DFT results

SevenNet-l3i5 (machine-learned potential) run on Na₄Br₂IClF₄ (#38) (remark: without LO-TO splitting) finished: top optical phonon = 357 cm⁻¹
DFT (r2SCAN) run on Au₃TaS₄ (#215) finished: hole mass (harmonic mean over directions) = 0.515 m_e, shear modulus (Hill average) = 18.54 GPa, Young's modulus (Hill average) = 47.69 GPa, elastic constant C11 = 76.48 GPa, elastic constant C12 = 17.55 GPa
DFT (r2SCAN) run on Ra2SeF2 (I4/mmm) finished: static permittivity = 12.4
hybrid DFT (HSE06) run on Ta₂WV (#123) (remark: doubtful: it includes the strain energy of another functional's geometry) finished: energy of formation = -0.02 eV per atom
DFT (r2SCAN) run on MgCd₅S₆ (#8), (010) in-plane biaxial strain of -3.6%, no out-of-plane cell relaxation finished: mean distance to the nearest neighbour = 2.443 Å, shortest distance from Cd to its first shell of neighbours = 2.479 Å, longest distance from Cd to its first shell of neighbours = 2.493 Å
N12 run on Ba2CaS3 (P-3m1) finished: energy of formation = -1.94 eV per atom
HISS run on Ti₅TaN₆ (#164) finished: density of states within about 0.4 eV of the Fermi level = 0.326 states/eV per atom
DFT (PBEsol) run on VAu₃ (#139) (remark: not the ground state) finished: volume = 16.3 Å³ per atom
r2SCAN+D3(BJ)-ATM run on Cs₂KTlF₄ (#8) finished: hole mass (harmonic mean over directions) = 1.101 m_e, highest zone-centre vibration of the computed cell = 222.8 cm⁻¹, energy of mixing from Cs3TlF4 and K3TlF4 in the R3m structure = 32.62 meV/atom
DFT (r2SCAN) run on RuO₂ (#205) finished: bulk modulus = 311 GPa [measured: bulk modulus = 399 GPa (cubic Pa-3)]
DD-r2SCANH run on Li₂PbGeS₄ (#121), -1.2% [001] uniaxial strain finished: calculated band gap = 3.50 eV [measured: unstrained Li2PbGeS4 (I-42m): optical gap = 2.41 eV (reported as an indirect gap, at an unstated temperature)]
hybrid DFT (HSE06) run on WMn2Ga (Fm-3m) finished: volume = 15.0 Å³ per atom
DFT (r2SCAN) run on Y₂ScInN₄ (#65), at a pressure of 2 GPa finished: volume = 13.3 Å³ per atom
DFT (r2SCAN) run on Sr₈BaLaZn₂ (#139) finished: density of states within about 0.4 eV of the Fermi level = 1.279 states/eV per atom, highest zone-centre vibration of the computed cell = 115.1 cm⁻¹, energy of mixing from Sr4LaZn and Sr4BaZn in the P4/mmm structure = 22.44 meV/atom
SevenNet-0 (machine-learned potential) run on HfTiNbN₃ (#107) finished: shear modulus (Hill average) = 103.5 GPa, Young's modulus (Hill average) = 278.9 GPa, elastic constant C11 = 423.0 GPa, elastic constant C12 = 262.8 GPa, elastic constant C13 = 230.5 GPa, elastic constant C33 = 444.9 GPa
Tersoff (force field) run on GeSi₂ (#156), -2.4% [0001] uniaxial strain finished: energy relative to the unstrained cell = 6.312 meV/atom, uniaxial stress, positive in tension = -4.038 GPa
r2SCAN+D3(BJ)-ATM run on K2TiCl2I4 (C2/m) finished: hole mass (harmonic mean over directions) = 0.866 m_e
MACE-MPA-0 (machine-learned potential) run on Ga₅N₂As₃ (#160), at a pressure of 6 GPa finished: volume = 17.4 Å³ per atom
DFT (r2SCAN) run on CaBi₂O₄ (#166) (remark: doubtful: it includes the strain energy of another functional's geometry) finished: energy of formation = -1.81 eV per atom
DFT-LDA run on ZrNiCuAl (#216) finished: energy of formation = -0.53 eV per atom
r2SCAN+SOC run on ZrAuAl (#186), keeping the ZrAuGa lattice finished: density of states within about 0.2 eV of the Fermi level = 0.267 states/eV per atom
GAM run on CaY3Pt4Zn2 (C2), on the lattice of CaY3Pt4Cd2 finished: density of states within about 0.2 eV of the Fermi level = 0.569 states/eV per atom
DFT (PBEsol) run on TaWMo₂N₄ (#38) finished: bulk modulus = 376 GPa
PBEsol+DMFT run on NbIn (P21/m) finished: largest lasting moment of a d shell in the paramagnet = 0.066 μB, largest instantaneous moment of a d shell = 1.732 μB, mass enhancement of the quasiparticles = 1.113
DFT-LDA run on SnZr₃SeTe₇ (#6) finished: density of states within about 0.4 eV of the Fermi level = 0.348 states/eV per atom
DFT (r2SCAN) run on CaAl₂Te₄ (#97) finished: mean electron mass = 0.30 electron masses
DFT (PBEsol) run on zircon-type YVO₄, -3% equibiaxial strain in (001) finished: lowest optical phonon at the zone centre (negative if imaginary) = -32.26 cm⁻¹, mean electronic relative permittivity = 4.414, long-wavelength refractive index (mean over directions) = 2.101, birefringence (extraordinary less ordinary index) = 0.199 [measured: unstrained YVO4 (I41/amd): size of the birefringence = 0.2225 (single crystal, at 633 nm, 298 K); unstrained YVO4 (tetragonal, I41/amd): refractive index = 2.1 (single crystal, average index)]
rVV10 run on ordered Zr₀.₅Ti₀.₅Se₂ (#10), +3% equibiaxial strain in (100) (remark: doubtful: the average over energy may be far from the value at the Fermi level itself, and can even change the other way) finished: density of states within about 0.2 eV of the Fermi level = 0.260 states/eV per atom
PET-OMat-S (machine-learned potential) run on PbGe₃Si₂N₈ (#166) finished: bulk modulus = 205 GPa
HSEsol run on YScCu (#107) finished: density of states within about 0.2 eV of the Fermi level = 0.631 states/eV per atom, mean Fermi velocity = 3.253 10⁵ m/s, shear modulus (Hill average) = 37.06 GPa, Young's modulus (Hill average) = 93.70 GPa, elastic constant C11 = 116.1 GPa, elastic constant C12 = 36.84 GPa
PET-OMAD-S (machine-learned potential) run on Ag8BC3 (Pm-3m) finished: volume = 14.0 Å³ per atom
OFR2 run on Al₃AsSb₂ (#164) finished: calculated band gap = 0.00 eV